Simulation summary

Crystal	Symmetry	Case	Method	Result	lab value
hexagonal S$_{4}$SnW	P-6m2	-	PBE+D3(BJ)	lowest optical phonon at the zone centre (negative if imaginary) 31.46 cm⁻¹	-
HfGeSiO6	P2	-	MACE-MPA-0 (machine-learned potential)	lowest optical phonon at the zone centre (negative if imaginary) -73.70 cm⁻¹	-
hcp Cu	P63/mmc	-	EAM (force field)	lowest optical phonon at the zone centre (negative if imaginary) 88.65 cm⁻¹	-
orthorhombic Ba$_{4}$O$_{15}$SnZr$_{5}$	Cmmm	-	PBE	lowest optical phonon at the zone centre (negative if imaginary) -143.4 cm⁻¹	-
tetragonal ordered YAl$_{2.5}$Ga$_{0.5}$N$_{4}$	P4/mmm	-	PBEsol	lowest optical phonon at the zone centre (negative if imaginary) -225.0 cm⁻¹	-
trigonal C$_{2}$SiTi	P3m1	at 12 GPa	PBE	lowest optical phonon at the zone centre (negative if imaginary) 77.85 cm⁻¹; mean electronic relative permittivity 12.62; long-wavelength refractive index (mean over directions) 3.553	-
rhombohedral Ag$_{2}$ClH	R-3m	-	SevenNet-l3i5 (machine-learned potential)	lowest optical phonon at the zone centre (negative if imaginary) -669.1 cm⁻¹	-
orthorhombic HfNiSi$_{2}$	Pmma	-	PET-OMat-S (machine-learned potential)	lowest optical phonon at the zone centre (negative if imaginary) 90.14 cm⁻¹	-
hexagonal ordered CuS$_{0.5}$Se$_{0.5}$	P-6m2	-	MACE-MPA-0 (machine-learned potential)	lowest optical phonon at the zone centre (negative if imaginary) -71.79 cm⁻¹	-
ZrO2	P42/nmc	+3% uniaxial strain along [110], other dimensions held	PBEsol	lowest optical phonon at the zone centre (negative if imaginary) 62.61 cm⁻¹; mean electronic relative permittivity 5.610; long-wavelength refractive index (mean over directions) 2.369	ZrO2 (tetragonal, P42/nmc): refractive index = 2.05 (film, visible region, approximate); unstrained ZrO2 (tetragonal, P42/nmc): electronic permittivity = 4.9 (orientation average)
rhombohedral ordered Ga$_{0.5}$Al$_{0.5}$N	R3m	biaxially strained by +3% in the (0001) plane, cell otherwise fixed	PET-MAD-S 1.6 (machine-learned potential)	lowest optical phonon at the zone centre (negative if imaginary) 189.9 cm⁻¹	-
rhombohedral AlGa$_{3}$N$_{5}$Tl	R3m	-	PET-MAD-S 1.6+D3(BJ) (machine-learned potential)	lowest optical phonon at the zone centre (negative if imaginary) 51.29 cm⁻¹	-
hexagonal AgRu	P-6m2	-	MACE-MPA-0 (machine-learned potential)	lowest optical phonon at the zone centre (negative if imaginary) 86.19 cm⁻¹	-
trigonal SeTe$_{5}$Zn$_{6}$	P3m1	-	MACE-MPA-0 (machine-learned potential)	lowest optical phonon at the zone centre (negative if imaginary) 25.80 cm⁻¹	-
orthorhombic CaO$_{4}$Se	Cmcm	in the CaSO$_{4}$ lattice	MACE-MPA-0 (machine-learned potential)	lowest optical phonon at the zone centre (negative if imaginary) 39.05 cm⁻¹	-
tetragonal HfO$_{2}$	-	uniaxial strain ε = +3% along [100]	r²SCAN	lowest optical phonon at the zone centre (negative if imaginary) -107.8 cm⁻¹	-
trigonal Te	-	uniaxial strain ε = -4.5% along [1-100]	LDA	lowest optical phonon at the zone centre (negative if imaginary) 75.08 cm⁻¹	-
trigonal PPdPtSb	P3m1	-	PET-OMAD-S (machine-learned potential)	lowest optical phonon at the zone centre (negative if imaginary) 54.70 cm⁻¹	-
KBBF (BBe$_{2}$F$_{2}$KO$_{3}$)	R32	-	PBE	lowest optical phonon at the zone centre (negative if imaginary) 79.06 cm⁻¹; mean electronic relative permittivity 2.159; long-wavelength refractive index (mean over directions) 1.470; birefringence (extraordinary less ordinary index) -0.091	refractive index = 1.487 (at 400 nm, in the basal plane), size of the birefringence = 0.088 (at 400 nm, optically negative)
monoclinic ordered Sn$_{0.75}$Ge$_{0.25}$O$_{2}$	P2	-	PBEsol	lowest optical phonon at the zone centre (negative if imaginary) 142.7 cm⁻¹	-
orthorhombic C$_{3}$MoN$_{3}$Ta$_{5}$	Imm2	-	PET-OMat-S (machine-learned potential)	lowest optical phonon at the zone centre (negative if imaginary) 119.6 cm⁻¹	-
trigonal ordered Cd$_{0.5}$Hg$_{0.5}$S$_{0.5}$Te$_{0.5}$	P3m1	(0001)-plane biaxial strain: -1.5%	Stillinger-Weber (force field)	lowest optical phonon at the zone centre (negative if imaginary) 55.84 cm⁻¹	-
tetragonal ordered InP$_{0.5}$As$_{0.5}$	P-4m2	uniaxial strain ε = +2.25% along [001]	GFN1-xTB (tight binding)	lowest optical phonon at the zone centre (negative if imaginary) 35.51 cm⁻¹	-
monoclinic ordered AlSe$_{0.25}$S$_{0.75}$	Pm	-	r²SCAN	lowest optical phonon at the zone centre (negative if imaginary) 73.57 cm⁻¹	-
S$_{4}$TaW	-	nanosheet, uniaxially strained in-plane by -0.75%, normal to a shortest lattice vector	PBEsol	lowest optical phonon at the zone centre (negative if imaginary) 115.3 cm⁻¹	-
rhombohedral Co$_{3}$PtSi$_{4}$	R3	-	PET-OMat-S (machine-learned potential)	lowest optical phonon at the zone centre (negative if imaginary) 99.41 cm⁻¹	-
ScBiO2Te	I4mm	-	MACE-MPA-0+D3(BJ) (machine-learned potential)	lowest optical phonon at the zone centre (negative if imaginary) 66.59 cm⁻¹	-
rhombohedral ordered In$_{0.25}$Ga$_{0.75}$P	R3m	-	PBEsol	lowest optical phonon at the zone centre (negative if imaginary) 49.92 cm⁻¹	-
cubic O$_{3}$SrTi	Pm-3m	(001)-plane biaxial strain: -1.6%	PBE	lowest optical phonon at the zone centre (negative if imaginary) -179.6 cm⁻¹; mean electronic relative permittivity 6.308	unstrained O3SrTi (Pm-3m): electronic permittivity = 6.1 (refractive index squared)
wurtzite OZn	-	uniaxial strain ε = +0.5% along [11-20]	Tersoff (force field)	lowest optical phonon at the zone centre (negative if imaginary) 122.3 cm⁻¹	-
hexagonal ordered Mg$_{0.5}$Zn$_{0.5}$	P-6m2	biaxially strained by +1.5% in the (0001) plane, cell otherwise fixed	LDA	lowest optical phonon at the zone centre (negative if imaginary) 140.5 cm⁻¹	-
tetragonal ordered Nb$_{0.5}$Ta$_{0.5}$C	P4/mmm	in the HfTaC$_{2}$ lattice	MACE-MPA-0 (machine-learned potential)	lowest optical phonon at the zone centre (negative if imaginary) 124.3 cm⁻¹	-